Computed values

When BeZnS₂ (P4̄m2, tetragonal) is calculated with HSE06 hybrid DFT (remark: doubtful: it includes the strain energy of another functional's geometry), the ZnS–BeS mixing energy (F4̄3m endmembers as reference) is 39.06 meV atom⁻¹.
When RbAuSeO2 (C2/c) is calculated with r2SCAN meta-GGA (remark: doubtful: two programs disagree under PBEsol), the lattice parameter b is 12.31 Å and the O-site bond length averaged over the 2 nearest neighbours is 1.906 Å.
When Hf₄TiS₆Se₄ (P3m1, trigonal) (ε_[11̄00] = -1%, uniaxial) is calculated with rVV10 (remark: without LO-TO splitting), the top zone-centre optical mode is 318 cm⁻¹.
We ran r²SCAN+D3(BJ) on Li₂TlGaTe₄ (I4̄, tetragonal) and found that its volume per atom is 31 Å³/atom.
When RhCo₄ (I4/m, tetragonal) is calculated with r²SCAN+rVV10, the volume per atom is 12 Å³/atom.
We ran HSEsol+SOC on Zr₃CoAu₅Al₃ (Imm2, orthorhombic) and found that its calculated VBM–CBM gap is 0.0 eV.
When BaSrPb2O6 (Imm2) is calculated with r2SCAN meta-GGA, the volume per atom is 15 Å³/atom.
When Zr₂Ni₂AlSb (I4̄2d, tetragonal) is calculated with r2SCAN meta-GGA, the volume per atom is 18 Å³/atom.
When Ta₅V (P4/mmm, tetragonal) is calculated with DFT (PBEsol), the volume per atom is 17 Å³/atom.
When Au₃Si (I4/mcm, tetragonal) is calculated with r2SCAN meta-GGA (remark: doubtful: it includes the strain energy of another functional's geometry), the formation energy is 0.2 eV per atom.
We ran r2SCAN meta-GGA on LaSc₂Ni (P4/mmm, tetragonal) and found that its frequency of the lowest Γ-point optical mode (negative values denote imaginary frequencies) is 78.54 cm⁻¹.
When MgCuAs (P4/nmm, tetragonal) is calculated with r2SCAN meta-GGA, the volume per atom is 16 Å³/atom. Experimentally, it has a volume of 16.31 Å³/atom (diffraction).
We ran r2SCAN meta-GGA on HfWGe₂Si₂ (P4mm, tetragonal) (with the lattice vectors of NbWGe₂Si₂) and found that its electronic density of states near the Fermi level (within about 0.2 eV) is 0.275 states/eV per atom, its orientationally averaged unscreened plasma frequency is 4.929 eV, its intraband plasma energy for polarisation parallel to the basal plane is 5.383 eV, its free-carrier plasma energy in the c direction is 3.867 eV, its bulk resistivity × MFP, directional mean is 15.30 10⁻¹⁶ Ω m² and its resistivity–mean free path product in the basal plane is 13.18 10⁻¹⁶ Ω m².
When L12 FePt₃ (Pm3̄m, cubic) (biaxially strained by +1.6% in the (001) plane) is calculated with WC (remark: not the ground state), the magnetic moment per atom is 1.1 Bohr magnetons per atom. As measured, unstrained FePt3 (disordered, Fm-3m) has a saturation moment per atom of 1 μB (disordered by plastic deformation, 24.9 at.% Fe).
When CaGeF₆ (R3̄m, rhombohedral) is calculated with PBE0, the calculated smallest valence-to-conduction band gap at the same k-point is 8.954 eV.
When CdHgS₂ (P3m1, trigonal) is calculated with HSE06 hybrid DFT, the calculated VBM–CBM gap is 1.1 eV.